Computed values

* Ti5N2 (#15): r²SCAN D_calc 4.83 g/cc, ΔE vs. competing phases 30 meV atom⁻¹, cohesive energy (E_coh) 5.93 eV per atom, electronic DOS g(EF) 0.52 per eV per atom
* Ac2SbAs (#166): r²SCAN+rVV10 D_calc 7.54 g/cc, ΔE vs. competing phases 16 meV atom⁻¹, cohesive energy (E_coh) 5.01 eV per atom
* La2OsO5 (#87): PBEsol computed direct band gap 0.46 eV
* Cs2Cu2TiSnO6 (#11): r²SCAN+rVV10 compression modulus 34 GPa
* Hf3ZrC4 (#221): PBEsol shear modulus G 186 GPa, Young's modulus 445 GPa
* Ta3W5Mo4 (#12): r²SCAN compression modulus 277 GPa
* Hf3CoIrCuInSb2 (#156): r²SCAN D_calc 11.37 g/cc, ΔE vs. competing phases 29 meV atom⁻¹, cohesive energy (E_coh) 5.34 eV per atom
* holmium stannate pyrochlore: r²SCAN+rVV10 shear modulus G 107 GPa, Young's modulus 271 GPa
* wurtzite CdO (P63mc): r²SCAN D_calc 6.56 g/cc, ΔE vs. competing phases 78 meV atom⁻¹, cohesive energy (E_coh) 3.13 eV per atom [observed: CdO (cubic, Fm-3m): cohesive energy 3.1916 eV per atom (0 K); CdO (rock-salt, Fm-3m): density 8.15 g/cm³]
* BaLa2ZnO5 (#140): a hybrid's calculation of manganese's light (HSE06 ΔSCF on r²SCAN+U's structure, scaled to measurement) photon energy of Mn(II) emission 1.74 eV
* Na6BaHf2Ti6O20 (R-3): r²SCAN+U shear modulus G 34 GPa, Young's modulus 89 GPa
* Mg3CdSe4 (#121), magnesium-site lithium (LiMg): the study of a defect (r²SCAN+rVV10, against HSE06's band edges, with one trapped carrier's self-interaction removed) defect formation energy at mid-gap under the most favorable growth conditions 0.37 eV
* Cr8PaTiSn7As7O48 (C2): r²SCAN+U ΔEf -2.01 eV per atom
* InNbO3 (#148): r²SCAN compression modulus 29 GPa
* BeB16N16 (#156): r²SCAN D_calc 3.45 g/cc, cohesive energy (E_coh) 6.64 eV per atom
* Pt7IrO15F(0001) surface (#144): r²SCAN (remark: may be polar) surface formation energy 1.45 J m⁻²
* tribarium silicate (Ba3SiO5) (#140): r²SCAN+rVV10 ΔEf -3.23 eV per atom
* TlAgMgCdSe4 (#82): r²SCAN compression modulus 48 GPa
* TaNS (#198): r²SCAN+rVV10 compression modulus 190 GPa
* CsNdSe2 (P63/mmc): the study of doping limits (r²SCAN+rVV10, against HSE06's band edges) p-type pinning energy relative to the VBM -0.18 eV, n-type doping limit below the CBM -1.05 eV, max(n-type doping limit below CBM, p-type doping limit above VBM) -0.18 eV
* LiAlSiO4 (#181): r²SCAN computed Eg 5.35 eV
* HoPdSb (#186): r²SCAN (remark: another defect is cheaper) lowest antisite pair formation energy 3.74 eV
* Cd2SnS4 (#82): HSE06+D3 cell volume per atom 24.4 Å^3/atom
* Y2HfO5 (#62): r²SCAN total magnetic moment per atom 0.00 μ_B/atom